PBE+U gives cattierite (CoS2) a spin moment per Co atom of 1.24 μ_B. Measurements on it find an ordered moment of 0.85 μB (for Co, neutron diffraction). r²SCANh predicts that Mg7Si4O16H2 (C2, no. 5) has a formation energy from the elements of -2.9 eV per atom. DFT-LDA predicts that Heusler GaTiNi2 has a magnetization M of 0.0 μB per atom. RPBE predicts that C15 Rh2Lu has a magnetization M of 0.0 μB per atom.